According to r2SCAN meta-GGA, D019 MoCo3 (+1% biaxial (0001) strain at constant perpendicular cell length) has a DOS near EF (about ±0.2 eV) of 0.689 states/eV per atom, a spin polarization near the Fermi level of 18.42 % and a maximum local spin moment of 0.878 μB.

At the HSE06 hybrid DFT level, AgCu2AlTe4 in No. 121 shows a DOS near EF (about ±0.2 eV) of 0.547 states/eV per atom.

At the r2SCAN+SOC level, BaRh3Sn2 in No. 191 (-3% biaxial (11-20) strain at constant perpendicular cell length) shows a DOS near EF (about ±0.2 eV) of 0.283 states/eV per atom, an energy difference ΔE with respect to the unstrained lattice of 38.99 meV per atom and a direction-averaged in-plane stress σip (positive for tension) of -10.68 GPa.

At the r2SCAN+rVV10 level, ScTa2Ga4 in No. 139 (using the ScV2Ga4 cell parameters) shows a DOS near EF (about ±0.2 eV) of 0.365 states/eV per atom.

At the r2SCAN meta-GGA level, PbLaN in No. 129 shows a DOS near EF (about ±0.2 eV) of 0.728 states/eV per atom.

At the MS-PBEl level, Heusler MnCo2Si in No. 225 (+2% equibiaxial strain in (111)) shows a DOS near EF (about ±0.2 eV) of 0.316 states/eV per atom, an average band velocity magnitude at EF of 4.954 10⁵ m/s, a spin polarization near the Fermi level of 99.90 % and a maximum local spin moment of 3.080 μB. Measurements on unstrained MnCo2Si (Heusler, Fm-3m) find an ordered moment of 3.57 μB (for Mn).

At the DFT-LDA level, CrRhAs in No. 189 (120° spin structure) shows a DOS near EF (about ±0.2 eV) of 0.857 states/eV per atom and a maximum local spin moment of 2.554 μB. Experiment gives CrRhAs (P-62m) an ordered moment of 2.21 μB (for Cr, 3.5 K, neutron powder diffraction).

At the vdW-DF-cx level, Sc5HfCu4 in No. 123 shows a DOS near EF (about ±0.2 eV) of 0.832 states/eV per atom.